DFT results

CoNiCu3Al5 (P4mm), (110)-oriented surface, 8.2 Å slab by r2SCAN+rVV10 (remark: doubtful) -> work function 4.79 eV
Sc2ZrGa2 (P4/mbm), (100)-oriented surface, 11.4 Å slab by PBEsol -> work function 3.62 eV
Co (R-3m), (0001)-oriented surface, 22.6 Å slab by r2SCAN+rVV10 -> work function 4.65 eV; vs experiment: Co (hcp, P63/mmc): work function 5.1 eV ((0001) face, 300 K, photoemission)
CoNi (P-3m1), (10-11) surface, 6.2 Å film by HSE06 (remark: doubtful: the cells may be in different spin or electronic states, so their differences needn't come from the stated change) -> work function 4.13 eV
Ti5Co6Ni (Immm), (001)-oriented surface, 5.9 Å slab by r²SCAN -> work function 4.47 eV
SrGaSi (P-6m2), (11-20) surface, 10.4 Å film by r2SCAN+rVV10 -> work function 3.74 eV
ScTi3 (Pmmn), (001)-oriented surface, 10.4 Å slab by LDA -> work function 3.45 eV
CrCo3 (Pm-3m), (111)-oriented surface, 6.0 Å slab by PBEsol (remark: doubtful) -> work function 5.18 eV
SrCa5Mg4 (P4/mmm), (110)-oriented surface, 11.1 Å slab by vdW-DF3-opt1 -> work function 3.12 eV
Cu4Zn3Al2 (P-3m1), (10-10) surface, 3.6 Å film by LDA -> work function 4.16 eV
Ag3Cu, (0001) thin film, thickness ≈ 9 Å by HSE06 (remark: doubtful) -> work function 4.38 eV
Co5GaAl4 (P4/mmm), (110)-oriented surface, 6.0 Å slab by LDA -> work function 5.00 eV
TiPd2Sn, (100) thin film, t_film ≈ 8 Å, surface ∥ parent {110}_tet by HSE06 -> work function 4.37 eV
Y4Ir2Pd (R-3m), (10-11)-oriented surface, 12.3 Å slab by r2SCAN+D3(BJ)-ATM -> work function 2.85 eV
WRuCu2Al6 (Amm2), (010) surface, 6.4 Å film by HISS+SOC -> work function 4.63 eV
Fe3Co2Ni (P3m1), (11-20) surface, 3.7 Å film by r²SCAN (remark: not the ground state) -> work function 3.93 eV
Sc5PtAu4 (P4/mmm), (110)-oriented surface, 4.7 Å slab by PBEsol -> work function 3.71 eV
Fe2Pt2Ni3 (C2/m), (100)-oriented surface, 12.2 Å slab by r²SCAN -> work function 4.55 eV
Ca2MgNi2 (Immm), (100)-oriented surface, 10.3 Å slab by PBEsol -> work function 3.13 eV
HgGeSe (P21/m), (100)-oriented surface, 15.7 Å slab by SCAN+rVV10 -> work function 4.36 eV
HfPd4Zn5 (P4/mmm), (101) surface, 9.1 Å film by HSE06 -> work function 4.26 eV
Ta4WMo (P4/mmm), (110) surface, 9.1 Å film by PBEsol -> work function 4.75 eV
CoPtSe4 (P2/m), two-dimensional structure, 3 layers thick by PBEsol -> work function 5.42 eV
Ga2PSb, (010) film, about 7 Å thick ({11-20} on the underlying hexagonal axes), with Al for the outermost Ga by PBEsol -> work function 4.46 eV